Mo4S6SeTe [Pm], at 4 GPa by PBE+D3(BJ) -> mean atomic volume 17 Å³ per atom
AlVN2H [P-6m2, hexagonal] by PBEsol -> unit-cell parameter a 2.908 Å, unit cell dimension c 6.003 Å, calculated density 4.038 g/cm³, ⟨dNN⟩ 1.822 Å, shortest V–neighbor distance in the first coordination shell 2.031 Å, longest V bond length in the first coordination shell 2.031 Å
indium aluminum nitride (InAlN2) [R-3m, rhombohedral] by PBEsol -> formation energy from the elements -0.6 eV/atom
51R-silicon carbide by PET-OMAD-S (machine-learned potential) -> mean atomic volume 10 Å³ per atom [measured: volume 10.34 Å³/atom (51-layer polytype, diffraction)]
ZrMoSe2Te2, isolated sheet, on the lattice of ZrVSe2Te2 by LDA -> average DOS within approximately ±0.2 eV of the Fermi level 0.654 states/eV per atom
zirconium molybdenum nitride (ZrMoN2) [R-3m, rhombohedral], +1.5% biaxial strain in the (10-10) plane by PBE -> mean atomic volume 11 Å³ per atom
GeSe (germanium selenide), isolated sheet, on the lattice of GeS by LDA (remark: doubtful: the gap is so narrow that the bands may be inverted) -> conduction-band effective mass 0.08 m0
Rh-Co compound RhCo [R-3m, rhombohedral], +3% biaxial strain in the (0001) plane by PBE -> unit-cell parameter a 2.720 Å, unit cell dimension c 12.51 Å, calculated density 10.06 g/cm³, ⟨dNN⟩ 2.610 Å, shortest Rh–neighbor distance in the first coordination shell 2.610 Å, longest Rh bond length in the first coordination shell 2.720 Å